First-principles data

DFT (r2SCAN) gives RbCO2N5 in Cc (remark: without LO-TO splitting) a highest Γ-point phonon frequency of 1551 1/cm.

r²SCAN+rVV10 predicts that the magnesium mercury cadmium selenide MgHgCd2Se4 in I-42m (remark: without LO-TO splitting) has a highest Γ-point phonon frequency of 289 1/cm.

r²SCAN+U+rVV10 gives Cs4Mn3Cl10 in I4/mmm (remark: without LO-TO splitting) a highest Γ-point phonon frequency of 252 1/cm.

PBEsol+U predicts that the sodium yttrium osmium oxide NaY2OsO6 in P2_1/c (remark: without LO-TO splitting) has a highest Γ-point phonon frequency of 709 1/cm.

DFT (r2SCAN) gives the strontium bismuth fluoride SrBi2F8 in C2/m (remark: has imaginary modes; without LO-TO splitting) a highest Γ-point phonon frequency of 427 1/cm.

DFT (r2SCAN) predicts that BaSr2RuO5 in Immm (remark: has imaginary modes; without LO-TO splitting) has a highest Γ-point phonon frequency of 649 1/cm.

DFT (r2SCAN) predicts that CsCl-type CsAu in Pm-3m (remark: without LO-TO splitting) has a highest Γ-point phonon frequency of 57 1/cm.

DFT (r2SCAN) predicts that the gadolinium molybdenum oxide Gd2MoO6 in I4_1/acd (remark: without LO-TO splitting) has a highest Γ-point phonon frequency of 915 1/cm.

DFT (r2SCAN) gives Fe7Co in P4/mmm (remark: without LO-TO splitting) a highest Γ-point phonon frequency of 311 1/cm.

r²SCAN+U gives the indium tungsten oxide InWO4 in Cmmm (remark: without LO-TO splitting) a highest Γ-point phonon frequency of 824 1/cm.

DFT (r2SCAN) predicts that CuIn2AsS2 in I-4m2 (remark: without LO-TO splitting) has a highest Γ-point phonon frequency of 306 1/cm.

r²SCAN+rVV10 gives rocksalt PbTe in Fm-3m (remark: without LO-TO splitting) a highest Γ-point phonon frequency of 35 1/cm. When it is measured, the highest zone-centre phonon is 31.46 cm⁻¹ (rocksalt, 296 K, inelastic neutron scattering).

DFT (r2SCAN) gives Na6Mg(SO4)4 in P2_1/c (remark: without LO-TO splitting) a highest Γ-point phonon frequency of 1224 1/cm.

DFT (r2SCAN) predicts that Sm(OH)2Cl in Pnma (remark: without LO-TO splitting) has a highest Γ-point phonon frequency of 3733 1/cm.

DFT (r2SCAN) gives Sr3V2H2O5 in Immm (remark: without LO-TO splitting) a highest Γ-point phonon frequency of 1447 1/cm.

r²SCAN+rVV10 predicts that C2H9NO6P2 in P-1 (remark: has imaginary modes; without LO-TO splitting) has a highest Γ-point phonon frequency of 3412 1/cm.

DFT (r2SCAN) gives the lithium nitride LiN3 in C2/m (remark: without LO-TO splitting) a highest Γ-point phonon frequency of 2215 1/cm. Measurements on LiN3 (C2/m) find a highest zone-centre phonon of 2092 cm⁻¹ (infrared-active asymmetric azide stretch).

r²SCAN+rVV10 gives RbSbS2 in P-1 (remark: without LO-TO splitting) a highest Γ-point phonon frequency of 351 1/cm.

DFT (r2SCAN) predicts that BaAu2(SO4)4 in C2/m (remark: without LO-TO splitting) has a highest Γ-point phonon frequency of 1309 1/cm.

r²SCAN+U gives the zirconium vanadium oxide ZrVO4 in P2_1/c (remark: has imaginary modes; without LO-TO splitting) a highest Γ-point phonon frequency of 794 1/cm.

r²SCAN+rVV10 gives Tl3AsSe3 in R3m (remark: without LO-TO splitting) a highest Γ-point phonon frequency of 244 1/cm.

DFT (r2SCAN) predicts that the potassium palladium oxide KPd2O3 in R-3m (remark: without LO-TO splitting) has a highest Γ-point phonon frequency of 551 1/cm.

r²SCAN+U predicts that the lanthanum titanium vanadium oxide La2Ti3VO10 in C222 (remark: has imaginary modes; without LO-TO splitting) has a highest Γ-point phonon frequency of 709 1/cm.

DFT (r2SCAN) predicts that the lanthanum yttrium oxide LaYO3 in C2 (remark: without LO-TO splitting) has a highest Γ-point phonon frequency of 556 1/cm.